Compound; Space group; Case; Theory; Remark; Result; experiment
AlB2-type yttrium diboride; P6/mmm; -; PET-OMAD-S (machine-learned potential); -; "Hill shear modulus 139.6 GPa; E_VRH 321.5 GPa; elastic tensor component C11 329.1 GPa; elastic tensor component C12 50.50 GPa; elastic tensor component C13 78.29 GPa; elastic tensor component C33 312.6 GPa"; -
MgZnO2; Cmmm; at 4.5 GPa; PBEsol; doubtful: the pseudopotential, basis or grid may have caused an error; wavenumber of the lowest-lying optical phonon at the Brillouin zone centre (negative if imaginary) 53.82 cm⁻¹; -
HfNbCGa; P6_3mc; fixed HfNbCSn cell; PBEsol; -; density of states within about 0.2 eV of the Fermi energy 0.310 states/eV per atom; -
LaWN3; Pmc21; -; LDA; -; E_form -1.4 eV atom⁻¹; -
MgTlO6I; P312; -; revTPSS; -; E_form -1.0 eV atom⁻¹; -
TlAu2Sb; R-3m; -; LAK; -; "density of states within about 0.2 eV of the Fermi energy 0.451 states/eV per atom; mean magnitude of the group velocity on the Fermi surface 9.600 10⁵ m/s"; -
AgNCO; Cmcm; -0.8% biaxial strain in the (010) plane; EV93; -; calculated energy gap 2.3 eV; unstrained AgNCO (Cmcm): optical gap = 4.0 eV (optical)
In2GaP2Sb; I-4m2; -; r2SCAN; -; directionally averaged hole effective mass (harmonic mean) 0.097 m_0; -